{"formula": "HfSeS", "sg": "P-3m1", "case": "-3% biaxial strain in the (0001) plane", "xc": "PBE+D3(BJ)", "lattice constant a [Å]": 3.547, "lattice constant c [Å]": 23.96, "density [g/cm³]": 7.365, "mean distance to the nearest neighbour [Å]": 2.580, "shortest distance from S to its first shell of neighbours [Å]": 2.524, "longest distance from S to its first shell of neighbours [Å]": 2.527}
{"formula": "ordered Ta1.5Nb0.5O5", "sg": "Pm, No. 6", "case": "(100)-plane biaxial strain: +4.5%, cell clamped out of plane", "xc": "GGA-PBEsol", "mean distance to the nearest neighbour [Å]": 1.981, "shortest distance from Nb to its first shell of neighbours [Å]": 1.929, "longest distance from Nb to its first shell of neighbours [Å]": 2.359}
{"formula": "GaAlN2", "sg": "P3m1", "case": "-3% biaxial strain in the (0001) plane", "xc": "PET-MAD-S 1.6 (machine-learned potential)", "volume [Å³/atom]": 10.4}
{"formula": "InAlO3", "sg": "R3m, No. 160", "case": "(11-20)-plane biaxial strain: -3%, cell clamped out of plane", "xc": "GGA-PBEsol", "remark": "without LO-TO splitting", "highest zone-center phonon [cm-1]": 717}
{"formula": "tungsten(IV) sulfide (WS2)", "sg": "P63/mmc, No. 194", "case": "-1% uniaxial strain parallel to [11-20]", "xc": "HSE", "calculated band gap [eV]": 1.43, "expt.": "unstrained WS2 (layer-type, P63/mmc): band gap 1.35 eV"}
{"formula": "Al7Mo", "sg": "Pm-3, No. 200", "xc": "EAM (force field)", "volume [Å³/atom]": 17.5}
{"formula": "Pb3ZrTi2O9", "sg": "Pm, No. 6", "case": "+1.2% (001) biaxial strain", "xc": "GGA-PBEsol", "calculated smallest direct gap [eV]": 2.255}
{"formula": "InGaAs2", "sg": "P3m1", "xc": "PBE0", "calculated smallest direct gap [eV]": 1.052, "expt.": "Ga0.5In0.5As (alloy, F-43m): band gap 0.72 eV (polycrystal, 300 K, direct, n = 5e16 to 2.5e18 cm-3, photoconductivity)"}
{"formula": "L12 NbRh3", "case": "P = 7.5 GPa", "xc": "PET-OMat-S (machine-learned potential)", "bulk modulus [GPa]": 276}
{"formula": "cubic Laves phase yttrium dialuminide", "case": "-0.5% (001) biaxial strain", "xc": "GGA-PBE", "density of states within about 0.2 eV of the Fermi level [states/eV per atom]": 0.591, "energy relative to the unstrained cell [meV/atom]": 0.650, "mean in-plane stress, positive in tension [GPa]": -0.988}
{"formula": "calcium digermanide (CaGe2)", "sg": "P-3m1, No. 164", "xc": "PET-OMat-S (machine-learned potential)", "volume [Å³/atom]": 23.7}
{"formula": "Li7SbO6", "sg": "R3", "case": "+1.2% shear strain between [1-100] and [11-20]", "xc": "GGA-PBEsol", "electron effective mass [m_e]": 0.65}
{"formula": "Sc3LaC", "sg": "Pm-3m, No. 221", "xc": "rSCAN", "formation energy [eV/atom]": -0.11}
{"formula": "Nb8C3N5", "sg": "Amm2, No. 38", "case": "+0.75% uniaxial strain parallel to [010]", "xc": "GGA-PBEsol", "density of states within about 0.4 eV of the Fermi level [states/eV per atom]": 0.422, "energy relative to the unstrained cell [meV/atom]": 1.367, "uniaxial stress, positive in tension [GPa]": 5.658}
{"formula": "Sb2Te3", "case": "sheet, -0.5% biaxial strain in its plane", "xc": "PET-MAD-S 1.6 (machine-learned potential)", "energy relative to the unstrained cell [meV/atom]": 0.322, "mean in-plane stress, positive in tension [N/m]": -0.328}
{"formula": "aluminium nitride (AlN)", "case": "-1.5% (0001) biaxial strain", "xc": "GGA-PBE", "lattice constant a [Å]": 3.082, "lattice constant c [Å]": 5.056, "density [g/cm³]": 3.273, "mean distance to the nearest neighbour [Å]": 1.884, "shortest distance from N to its first shell of neighbours [Å]": 1.884, "longest distance from N to its first shell of neighbours [Å]": 1.909, "expt.": "unstrained AlN (P63mc): a = 3.112, c = 4.98 Å; unstrained AlN (point group 6mm, P63mc): density 3.26 g/cm³"}
{"formula": "HfSnO4", "sg": "Cmmm, No. 65", "case": "-1.2% uniaxial strain parallel to [001]", "xc": "GGA-PBEsol", "energy relative to the unstrained cell [meV/atom]": 2.041, "uniaxial stress, positive in tension [GPa]": -4.266}
{"formula": "2H-tungsten(IV) selenide", "sg": "P63/mmc, No. 194", "case": "+2% (0001) biaxial strain", "xc": "PBE+D3(BJ)", "volume [Å³/atom]": 20.4, "expt.": "unstrained WSe2 (P63/mmc): volume 20.26 Å³/atom (diffraction)"}
{"formula": "AlCu", "sg": "P21/m", "case": "+1% biaxial strain in the (010) plane", "xc": "PET-MAD-S 1.6 (machine-learned potential)", "volume [Å³/atom]": 13.6, "expt.": "unstrained AlCu (C2/m): volume 14.03 Å³/atom (diffraction)"}
{"formula": "Pb2TiNbO6", "sg": "P4/mmm, No. 123", "xc": "SevenNet-l3i5 (machine-learned potential)", "lowest optical phonon at the zone centre (negative if imaginary) [cm⁻¹]": -39.26}
{"formula": "vanadium(IV) selenide (VSe2)", "case": "free-standing 2D crystal, at the lattice parameters of NbSe2", "xc": "r²SCAN", "remark": "doubtful", "density of states within about 0.2 eV of the Fermi level [states/eV per atom]": 0.479, "spin polarisation near the Fermi level [%]": 82.65}
{"formula": "WGePt", "sg": "I4mm", "xc": "GGA-PBE", "volume [Å³/atom]": 16.1}
{"formula": "W3MoS8", "sg": "P-6m2", "xc": "LDA", "calculated band gap [eV]": 0.76, "expt.": "Mo0.25W0.75S2 (alloy, P63/mmc): band gap 2.27 eV (1 layer, 300 K, scanning tunnelling spectroscopy)"}
{"formula": "Mg2HgZnS4", "sg": "P4mm", "xc": "r²SCAN", "remark": "doubtful: it relaxed to a cell whose proportions differ from the given one's by over 8%; without LO-TO splitting", "highest zone-center phonon [cm-1]": 327}
{"formula": "TaNb3As2P2", "sg": "Cm", "case": "+1.6% uniaxial strain along [100]", "xc": "GGA-PBE", "energy relative to the unstrained cell [meV/atom]": 2.442, "uniaxial stress, positive in tension [GPa]": 3.014}
{"formula": "Zn3CTe", "sg": "Pmmm, No. 47", "case": "P = 4 GPa", "xc": "GGA-PBE", "density of states within about 0.2 eV of the Fermi level [states/eV per atom]": 0.205}
{"formula": "bismuth monotelluride (BiTe)", "sg": "Fm-3m, No. 225", "case": "+1.5% (110) biaxial strain", "xc": "GGA-PBEsol", "density of states within about 0.2 eV of the Fermi level [states/eV per atom]": 0.832}
{"formula": "ordered WSi0.5Ge0.5", "sg": "Pmmm, No. 47", "xc": "GGA-PBE", "formation energy [eV/atom]": 0.36}
{"formula": "CdHgSTe", "sg": "P4/mmm", "xc": "WC", "density of states within about 0.2 eV of the Fermi level [states/eV per atom]": 0.296, "mean Fermi velocity [10⁵ m/s]": 7.139}
{"formula": "TiSiC2", "sg": "P3m1", "case": "P3m1 order with 38% unlike pairs", "xc": "GGA-PBEsol", "remark": "doubtful: it includes the strain energy of another functional's geometry", "formation energy [eV/atom]": -0.11}
{"formula": "gamma titanium monoaluminide", "case": "P = 6 GPa", "xc": "GGA-PBE", "resistivity times mean free path, ρλ (in the basal plane) [10⁻¹⁶ Ω m²]": 7.924, "resistivity times mean free path, ρλ (along c) [10⁻¹⁶ Ω m²]": 10.01}
{"formula": "Pb2SnTiO6", "sg": "Pmm2, No. 25", "xc": "PW91", "volume [Å³/atom]": 13.8}